Calculated properties

CsCl-type ScAg, at 5 gigapascals by PET-MAD-S 1.6 (machine-learned potential) -> V/N 19 Å^3/atom; vs measured: ScAg (Pm-3m) at ambient pressure: volume 19.86 Å³/atom (diffraction)
orthorhombic InGaAlAs3 (Imm2), using the InGaAlP3 cell parameters by WC -> calculated band gap E_g 1.1 eV
trigonal InGaSbP3 (P3m1) by PET-OMAD-S (machine-learned potential) -> isotropic shear modulus μ (Hill approximation) 14.37 GPa, VRH-averaged elastic modulus E 39.50 GPa, elastic stiffness constant C11 88.15 GPa, elastic stiffness constant C12 69.97 GPa, elastic stiffness constant C13 31.87 GPa, elastic stiffness constant C33 59.06 GPa
hexagonal tungsten carbide, at 2.5 gigapascals by DFT-LDA -> V/N 10 Å^3/atom; vs measured: WC (P-6m2) at ambient pressure: volume 10.38 Å³/atom (diffraction)